Calculated properties

At the PBEsol level, Ta$_{3}$Mn$_{2}$ (R$\bar{3}$m) shows an elastic constant C33 of 323.8 GPa, an elastic constant C44 of 108.0 GPa, a Poisson's ratio (Hill average) of 0.334, a longitudinal speed of sound in a polycrystal of 4.918 km/s, a transverse speed of sound in a polycrystal of 2.458 km/s and an elastic Debye temperature of 334.7 K.
According to PBEsol, MgBe$_{2}$S$_{3}$ (Cc) has a mean electronic relative permittivity of 5.016 and a long-wavelength refractive index (mean over directions) of 2.240.
According to DD-PBE0+SOC, Sr$_{2}$AsI (R$\bar{3}$m) has a calculated band gap of 2.45 eV.
According to SevenNet-l3i5+D3(BJ) (machine-learned potential), Rb$_{3}$K$_{3}$Hg$_{3}$Te$_{2}$Se (Imm2) (under 4 GPa pressure) (remark: doubtful: it relaxed to a cell whose proportions differ from the given one's by over 8%) has a volume of 30.5 Å³/atom.
At the WC level, BaPdHgGa (R3m) shows a density of states within about 0.2 eV of the Fermi level of 0.537 states/eV per atom and a mean Fermi velocity of 5.541 10⁵ m/s.
According to LDA, Rh4S3OCl4 (P3m1) (remark: doubtful: it includes the strain energy of another functional's geometry) has an energy of formation of -0.69 eV/atom.
According to HSEsol, Zr$_{4}$CN (Cmmm) (-1% equibiaxial strain in (010)) has a density of states within about 0.2 eV of the Fermi level of 0.440 states/eV per atom, an energy relative to the unstrained cell of 4.351 meV/atom and a mean in-plane stress, positive in tension of -4.410 GPa.
According to PBEsol, RbTlIn$_{2}$Cl$_{4}$ (P2/m) ((010) plane strained biaxially by +3.6%, remaining dimensions unchanged) has an energy relative to the unstrained cell of 11.16 meV/atom and a mean in-plane stress, positive in tension of 1.415 GPa.
According to HSE06, Ca$_{3}$Ag$_{2}$Ge (P4/mmm) has a calculated band gap of 0.00 eV.
According to SevenNet-l3i5 (machine-learned potential), MgNbCu$_{4}$ (F$\bar{4}$3m) has a volume of 13.9 Å³/atom.
According to PBEsol, iron mononitride (FeN) (I4/mmm) has a volume of 8.1 Å³/atom. In the lab, FeN (F-43m) shows a volume of 9.99 Å³/atom (diffraction).
At the GAM level, TiSn$_{3}$S$_{8}$ (R$\bar{3}$m) shows a volume of 23.8 Å³/atom.
At the r2SCAN level, ilmenite CdSnO3 (R-3) (-0.75% uniaxial strain along [11-20]) (remark: without LO-TO splitting) shows a top optical phonon of 625 cm-1.
At the r2SCAN level, magnesium monosulfide (MgS) (F$\bar{4}$3m) shows a volume of 22.6 Å³/atom. When MgS (Fm-3m) is measured, the volume is 17.61 Å³/atom (diffraction).
According to PBEsol, Y4InZn (P4/mmm) has an energy of formation of -0.29 eV/atom.
At the HSE06 level, ZrAuLi (I4mm) shows a calculated band gap of 0.00 eV.
According to MGGAC, CaTiV2O8 (I-4m2) has a calculated band gap of 2.24 eV.
According to r2SCAN, NaLuPoTe (P3m1) (3 + 3 superlattice) has a hole mass (harmonic mean over directions) of 0.270 m_e.
According to PBEsol, La$_{2}$ZnAgGe$_{2}$ (P$\bar{6}$m2) has a resistivity times mean free path, ρλ (in the basal plane) of 19.60 10⁻¹⁶ Ω m², a resistivity times mean free path, ρλ (along c) of 17.07 10⁻¹⁶ Ω m², a Poisson's ratio (Hill average) of 0.285, a longitudinal speed of sound in a polycrystal of 4.134 km/s, a transverse speed of sound in a polycrystal of 2.267 km/s and an elastic Debye temperature of 265.3 K.
According to r2SCAN, Lu3HfPd4 (Cm) (-0.8% uniaxial strain along [001]) has a lowest optical phonon at the zone centre (negative if imaginary) of 30.51 cm⁻¹.
According to LAK, LaIrAl6 (P4/mmm) has a density of states within about 0.2 eV of the Fermi level of 0.315 states/eV per atom.
According to HSE06, VCu$_{2}$ (Cmcm) has a volume of 12.3 Å³/atom.
According to N12, ferroelectric lithium metaniobate (-0.5% equibiaxial strain in (11$\bar{2}$0)) has a volume of 10.3 Å³/atom. When unstrained LiNbO3 (R3c) is measured, the volume is 10.62 Å³/atom (293 K, diffraction).
At the HSE06 level, CdZnSSe (Pmm2) (+2.4% equibiaxial strain in (001)) shows a calculated band gap of 2.03 eV. Experimentally, Cd0.5Zn0.5S0.5Se0.5 (wurtzite, P63mc) has a band gap of 2.45 eV (film, 300 K, optical transmission).